Computed values

crystal, symmetry, system, experiment, functional, remark, average volume per atom [Å^3/atom]
Ru4AlSn3, Im-3m, -, -, r2SCAN, -, 16
CaNi2Si2N, I4/mmm, -, -, HSE06, -, 14
Pt3Ni2Cd, P4/mmm, -, -, LDA, -, 14
LaZr3, Cmmm, -, -, MACE-MPA-0 (machine-learned potential), -, 26
Be5Pd, F-43m, -, -, OFR2, -, 9
SrMg2Ag4, I4/mmm, -, -, HSE12s, -, 22
Sc5InAlN7, R3m, -, -, r2SCAN, -, 11
calcia, -, under biaxial strain of -2% in the (111) plane, "unstrained CaO (Fm-3m): volume 13.92 Å³/atom (300 K, diffraction)", PBEsol, -, 13
Hf2MoSiC4, P3m1, -, -, HSE06, -, 14
WAl, P4/mmm, -, -, SevenNet-0 (machine-learned potential), -, 15
silver aluminum disulfide, P3m1, under biaxial strain of -1% in the (10-10) plane, unstrained AgAlS2 (P3m1): volume 18.14 Å³/atom (diffraction), r²SCAN+D3(BJ), -, 18
zinc aluminum telluride, I-4, -, -, r2SCAN, -, 31
vanadium(V) fluoride, P4/n, at 1.5 GPa, VF5 (Pnma) at ambient pressure: volume 14.16 Å³/atom (diffraction), vdW-DF2, -, 13
Cd3Hg2Se5, I-4m2, -2% uniaxial strain along [100], -, Stillinger-Weber (force field), -, 28
caesium iodate, R3m, -, "volume 20.37 Å³/atom (296 K, diffraction)", rSCAN, -, 20
zinc-blende magnesium selenide, -, under biaxial strain of -1.6% in the (001) plane, -, SOGGA11, "doubtful: the cells may be in different spin or electronic states, so their differences needn't come from the stated change", 27
MgCd2S2Te, P3m1, +1.5% biaxial strain in the (0001) plane, -, SevenNet-l3i5 (machine-learned potential), -, 29
V3In, Pm-3n, at 6 GPa, -, SG4, -, 14
Li2Na2HfTe4, C222, -, -, rev-vdW-DF2, -, 52
hcp aluminium, -, uniaxial [0001] strain of -1.6%, unstrained Al (Fm-3m): volume 16.41 Å³/atom (diffraction), r2SCAN, -, 16
Y3Zn2Si, P4/mmm, -, -, PBEsol, -, 21
Au3BiS4, I-42m, -, -, LDA, -, 23
Pd5SiAs, P4/mmm, -, -, MACE-MPA-0 (machine-learned potential), -, 16
GaAl3AsSb3, P3m1, +1.2% uniaxial strain along [0001], -, optB88-vdW, -, 29